First-principles data

With PBEsol, we obtain for NbMn8Fe3 (P3m1) (remark: doubtful) a transverse speed of sound in a polycrystal of 3.553 km/s and an elastic Debye temperature of 527.3 K.
Calculations on tetragonal Zr$_{3}$TiO$_{8}$ (I-42m) (+1.6% isotropic strain within the (001) plane) with G0W0+BSE yield a binding energy of the lowest direct exciton of 0.469 eV, an energy of the lowest bright exciton of 4.795 eV and a refractive index at 589 nm with excitons of 2.324.
Calculations on trigonal Cd$_{7}$HgS$_{6}$Se$_{2}$ (P3m1) with r2SCAN yield a mean electron mass of 0.11 electron masses.
Calculations on Cs3RbO8 (C2) with PBEsol yield a volume of 20.9 Å³ per atom.
Calculations on CoPtCu5 (R3m) (+1.2% biaxial strain in the (0001) plane) with PBEsol yield a volume of 12.1 Å³ per atom.
Calculations on rhombohedral RbK2Cu3P2 (R-3m) (+2.25% uniaxial strain along [11-20], other dimensions held) with PBEsol (remark: doubtful) yield a mean electron mass of 0.40 electron masses.
Calculations on monoclinic copper germanium selenide (Cm) with PBEsol yield a volume of 21.4 Å³ per atom. Experiment gives Cu2GeSe3 (Cc) a volume of 21.48 Å³/atom (293 K, diffraction).
With PBEsol, we obtain for cubic Li$_{3}$Zn (Fm-3m) a density of states within about 0.2 eV of the Fermi level of 0.442 states/eV per atom, a mean Fermi velocity of 7.564 10⁵ m/s, a shear modulus (Hill average) of 9.35 GPa, a Young's modulus (Hill average) of 24.94 GPa, an elastic constant C11 of 27.90 GPa and an elastic constant C12 of 23.62 GPa.
Calculations on triclinic C$_{4}$H$_{20}$B$_{4}$Cl$_{2}$N$_{2}$O$_{6}$ (P-1) with HSE06+D3 yield a lattice constant b of 8.553 Å, a density of 1.419 g/cm³, a mean distance to the nearest neighbour of 1.152 Å and a longest distance from Cl to its first shell of neighbours of 2.176 Å.
With r2SCAN, we obtain for monoclinic Ge$_{3}$Si$_{2}$C (Cm) (at 12 gigapascals) a longest distance from Ge to its first shell of neighbours of 2.365 Å and a change in volume of -9.013 %.
Calculations on monoclinic C$_{7}$H$_{4}$Br$_{2}$Se (P2$_{1}$/m) with PBEsol+D3(BJ) (remark: doubtful) yield a mean electron mass of 1.33 electron masses.
Calculations on tetragonal PrRhNiSnSb (P4/nmm) with PET-OMat-S (machine-learned potential) yield an energy of formation of -0.72 eV per atom.